Computed values

With r²SCAN, we obtain for the (010) face of thorium brannerite (ThTi2O6) (5.7 Å film) an E_surf of 1.12 J/m².
With LAK, we obtain for S on the P site (S_P) in ordered AlP0.2As0.8 (space group No. 160) (1 in 4) (remark: doubtful: it includes the strain energy of another functional's geometry) a substitution energy E_sub of 0.80 eV.
Calculations on rhombohedral Sb (space group No. 166) (under -2% of biaxial strain in the (0001) plane) with PBEsol yield a cell length a of 4.240 angstrom and a cell parameter along the c axis of 11.30 angstrom. In experiments on unstrained Sb (R-3m), a = 4.308, c = 11.274 Å.
Calculations on the (001) CsBaI3 surface (space group No. 62) (10.1 Å film) with PBEsol yield an ionization potential (IP) of 5.58 eV.
With rev-vdW-DF2, we obtain for B2 TaW an atomic volume of 16.7 Å³/atom.
With r²SCAN, we obtain for Heusler TiFe2Sn (space group No. 225) a cell length a of 5.995 angstrom. Experiment gives it a = 6.062 Å (polycrystal, 95.68% dense, 295 K, powder X-ray diffraction).
Calculations on As substituting for Si (9-fold site) in Ta5Si3 (space group Fmmm) (1 in 12) with PBE yield an electronic density of states near the Fermi level (within about 0.4 eV) of 0.385 states/eV per atom.
With PET-OMat-S (machine-learned potential), we obtain for Pb substituting for Al (site 3 of 5) in GaAl5P3As3 (space group P3m1) (1 in 20) a substitution energy E_sub of 1.99 eV.
Calculations on the (111) fluorite CaF2 surface (9.4 Å film) with PBE yield an ionization potential (IP) of 8.04 eV. Measurements on CaF2 (Fm-3m) find an ionisation energy of 11.96 eV (printed as work function, Fermi energy plus half the gap).
With HSE06@PBE, we obtain for the (0001) surface of corundum-type In2O3 (space group R-3c) (12.1 Å film) a calculated energy band gap of 2.68 eV. Experiment gives bulk In2O3 (corundum (α), R-3c) an optical gap of 3.7 eV.
With WC, we obtain for a (010) film of Ga2Se3 (about 12 Å thick) a calculated energy band gap of 1.30 eV.
Calculations on the (010) surface of HfTi (space group Cm) (4.6 Å film) with PBEsol yield a workfunction of 3.43 eV.